First-principles data

crystal, space group, case, expt., method, result
GaS (gallium(II) sulfide), -, "Pb_Ga center in a sheet, 1 of 18 replaced", -, PBEsol, lattice constant a 3.603 Å; height between the outermost atoms 4.917 Å; mean distance from the doped site to its 4 nearest neighbours 2.691 Å; change in area per atom 2.002 %
spinel CdCr2S4, Fd-3m, -, "a = 10.247 Å (cubic spinel, 300 K, X-ray diffraction)", PBEsol, lattice constant a 10.15 Å
orthorhombic tungsten molybdenum silicide WMo2Si6, "C222, no. 21", -, -, PBE, lattice constant a 4.617 Å; lattice constant b 7.990 Å; lattice constant c 6.620 Å; density 7.401 g/cm³; mean distance to the nearest neighbour 2.569 Å; shortest distance between two atoms 2.559 Å
triclinic SiO2 (silica), "P1, no. 1", -, -, PBEsol, lattice constant a 4.938 Å; lattice constant b 7.112 Å; lattice constant c 7.118 Å
SnSi5C6, Cm, -, -, PBE, lattice constant a 5.510 Å; lattice constant b 9.551 Å; lattice constant c 5.505 Å
NiSi (nickel monosilicide), -, "slab cut parallel to the (100) plane, ~8 Å thick", -, PBEsol, lattice constant a 3.354 Å; lattice constant b 5.506 Å; mean distance to the nearest neighbour 2.262 Å; height between the outermost atoms 6.670 Å
trigonal hafnium zirconium nitride HfZr2N3, "P-3m1, no. 164", -, -, PBE, lattice constant a 3.233 Å; lattice constant c 15.89 Å
monoclinic As4P3Cl3, "Pc, no. 7", -, -, PBE+D3(BJ), lattice constant a 3.680 Å; lattice constant b 9.934 Å; lattice constant c 13.29 Å
rhombohedral gallium aluminum phosphide GaAlP2, "R3m, no. 160", -, -, PBEsol, lattice constant a 3.857 Å; lattice constant c 18.89 Å; density 3.246 g/cm³; mean distance to the nearest neighbour 2.361 Å; shortest distance between two atoms 2.360 Å
orthorhombic indium gallium arsenide InGa2As3, "Cmc21, no. 36", -, -, PBEsol, lattice constant a 4.088 Å; lattice constant b 21.35 Å; lattice constant c 6.721 Å; density 5.424 g/cm³; mean distance to the nearest neighbour 2.477 Å; shortest distance between two atoms 2.441 Å
MoSiC2, P-4m2, "Ga substituting for Mo, 1 in 8", -, PBEsol, lattice constant a 3.116 Å; lattice constant c 4.773 Å; mean distance from the doped site to its 4 nearest neighbours 2.050 Å; change in volume per atom -0.303 %
trigonal lead zirconium bromide PbZrBr6, "P312, no. 149", -, -, r2SCAN+D3(BJ), lattice constant a 7.169 Å; lattice constant c 6.301 Å; density 4.606 g/cm³; mean distance to the nearest neighbour 2.686 Å; mean spacing of the layers 6.301 Å